Computed values

With GGA-PBEsol, we obtain for TiSiN₂O (Cc) an average volume per atom of 14.2 Å³/atom.
Calculations on NiCoPBr (P3m1) with revPBE yield an enthalpy of formation of 0.10 eV atom⁻¹.
With r²SCAN, we obtain for gallium aluminum nitride (GaAl₃N₄) (P4̄3m) (+1% biaxial strain in the (001) plane) an E_strain of 1.599 meV per atom and an avg. in-plane stress (+ = tension) of 2.791 GPa.
Calculations on rhombohedral barium titanium oxide (-2% biaxial strain in the (0001) plane) with HSE yield a calculated band-gap energy of 3.85 eV. As measured, BaTiO3 (perovskite) has a band gap of 3.2 eV (approximate, undoped).
Calculations on gallium aluminum arsenide (Ga₂AlAs₃) (P3m1) (+2.4% biaxial strain in the (0001) plane) with PW91 yield a directionally averaged hole effective mass (harmonic mean) of 0.460 m_e.
With HSE06@PBE, we obtain for wurtzite silicon carbide (+1% uniaxial strain along [0001], other dimensions held) a calculated E_g^dir of 5.100 eV. Experimentally, unstrained SiC (3C, F-43m) has a smallest direct gap of 6.0 eV (298 K).
Calculations on calcium tin lead oxide (Ca₄SnPbO₈) (P2/m) with GGA-PBE (remark: doubtful) yield a directionally averaged hole effective mass (harmonic mean) of 2.483 m_e.
Calculations on a sheet of VS2 with SevenNet-l3i5+D3(BJ) (machine-learned potential) (remark: without LO-TO splitting) yield a highest-frequency Γ mode without LO–TO splitting of 466 cm-1.
With GGA-PBE, we obtain for hafnium zirconium titanium oxide (HfZrTi₂O₈) (Pmmm) a directionally averaged hole effective mass (harmonic mean) of 2.453 m_e.
Calculations on Cs₂PtCl₄ (cesium tetrachloroplatinate) (P4/mmm) with GGA-PBE (remark: without LO-TO splitting) yield a highest-frequency Γ mode without LO–TO splitting of 311 cm-1.
With GGA-PBEsol, we obtain for gallium aluminum oxide (Ga₃AlO₆) (Cm) (at 12 GPa) a calculated band-gap energy of 3.11 eV. Experiment gives Al0.5Ga1.5O3 (alloy, monoclinic beta, C2/m) a band gap of 5.15 eV (film, XPS energy loss onset).
Calculations on a sheet of BiSbTe3 (+1.5% biaxial strain in its plane) with GGA-PBEsol yield an average nearest-neighbor distance ⟨d_NN⟩ of 3.036 angstrom, a vertical height h between the lowest and highest atoms of 7.347 angstrom, a minimum distance from Bi to its nearest neighbors of 3.057 angstrom and a maximum distance from Bi to its first-shell neighbors of 3.217 angstrom.